rhombohedral TiSHCl in R3m (-1.6% biaxial strain in the (0001) plane) was studied in CHGNet 0.3.0+D3(BJ) (machine-learned potential), where its elastic strain energy equals 4.085 meV/atom and its mean in-plane stress (negative in compression) equals -2.775 GPa. La3TiSb5 in P63/mcm (-1% uniaxial strain along [11-20]) was studied in GGA-PBEsol, where its uniaxial stress σ (positive in tension) equals -0.936 GPa. CaSnO3 in R-3 was studied in AM05, where its Hill-averaged shear modulus GH equals 55.55 GPa, its Young's modulus (Voigt–Reuss–Hill average) equals 144.8 GPa, its C11 equals 231.2 GPa, its C12 equals 116.3 GPa and its C13 equals 70.45 GPa. Experiment gives CaSnO3 (Pnma) a shear modulus of 89.3 GPa (powder, ultrasonic interferometry). Within DFT-LDA, monoclinic BaSBr in C2/m (remark: doubtful) is found to have an orientationally averaged effective hole mass (harmonic average) of 0.983 mₑ. Mg2In2Se3Te2 in P-3m1 was studied in PET-OMat-S+D3(BJ) (machine-learned potential), where its K0 equals 36 GPa. Hf3ZrC2Te2 in P3m1 was studied in MACE-MPA-0 (machine-learned potential), where its atomic volume equals 17.6 Å³/atom. Within r²SCAN+SOC, tetragonal TiCoNi2 in P4/mmm is found to have a density of states within about 0.2 eV of the Fermi energy of 0.473 states/eV per atom, a largest on-site spin moment of 0.926 Bohr magnetons and a magnitude of the largest atomic orbital magnetic moment of 0.035 Bohr magnetons. CoNi in Pmma (at 10 GPa) was studied in HSE12, where its calculated electronic band gap equals 0.00 eV. monoclinic Sc4H11F in Cm was studied in PET-MAD-S 1.6 (machine-learned potential) (remark: without LO-TO splitting), where its highest optical phonon frequency at Γ equals 1469 cm⁻¹. triclinic Si6CSn4Ge in P1 (-1.5% biaxial strain in the (010) plane) was studied in r²SCAN, where its atomic volume equals 22.0 Å³/atom. Within r²SCAN, monoclinic BaVAs2O8 in C2/m (+1% biaxial strain in the (001) plane) is found to have an atomic volume of 14.6 Å³/atom. Experiment gives unstrained BaVAs2O8 (P21/c) a volume of 13.99 Å³/atom (diffraction). Within HSE, orthorhombic PbAu2SiSe4 in I222 is found to have a CBM effective mass of 0.50 mₑ.